According to GGA-PBEsol, Zr substituting for Ta in TaCo2Cu (P4/mmm) (1 in 8) has a substitution energy E_sub of -0.27 eV.
In experiments on Pt (Fm-3m), the shear modulus is 64 GPa (approximate, depends on sample preparation), the Young's modulus is 167 GPa (thin rod), the C11 is 348.7 GPa (single crystal, 300 K, inelastic X-ray scattering), the C12 is 250.7 GPa (fcc, 298 K), the C44 is 76 GPa (fcc) and the Poisson's ratio is 0.39 (298 K). According to MACE-MPA-0 (machine-learned potential), fcc Pt has a shear modulus (VRH average) of 49.09 GPa, a VRH Young's modulus of 138.2 GPa, a single-crystal elastic constant C11 of 292.8 GPa, a single-crystal elastic constant C12 of 228.8 GPa, a single-crystal elastic constant C44 of 65.46 GPa and a Voigt-Reuss-Hill Poisson ratio ν_VRH of 0.408.